First-principles data

In the lab, NbRh (Pmma) shows a = 4.51, b = 2.813, c = 4.808 Å (diffraction, on the paper's own axes). We ran DFT-r2SCAN on NbRh (space group Pmma) and found that its lattice parameter a is 4.584 Å, its lattice parameter b is 2.812 Å, its unit cell dimension c is 4.886 Å, its mass density is 10.32 g cm⁻³ and its mean nearest-neighbor separation is 2.743 Å.
When CaNiBO4 (space group Ccc2) is calculated with PBE+U, the lattice parameter a is 8.523 Å, the lattice parameter b is 15.46 Å and the unit cell dimension c is 5.814 Å.
We ran DFT-PBE on ordered In$_{0.75}$Ga$_{0.25}$As (space group P$\bar{4}$3m) (+1.6% uniaxial strain parallel to [111]) and found that its lattice parameter a is 6.099 Å, its mass density is 5.228 g cm⁻³, its mean nearest-neighbor separation is 2.587 Å, its distance from indium to the closest atom in its first coordination shell is 2.673 Å, its distance from indium to the furthest atom in its first coordination sphere is 2.690 Å and its mean transverse normal strain is -0.319 %.
We ran DFT-PBEsol on Ta$_2$Nb$_3$CN$_4$ (space group Amm2) and found that its lattice parameter a is 2.857 Å, its lattice parameter b is 2.950 Å, its unit cell dimension c is 25.52 Å, its mass density is 10.94 g cm⁻³ and its mean nearest-neighbor separation is 2.212 Å.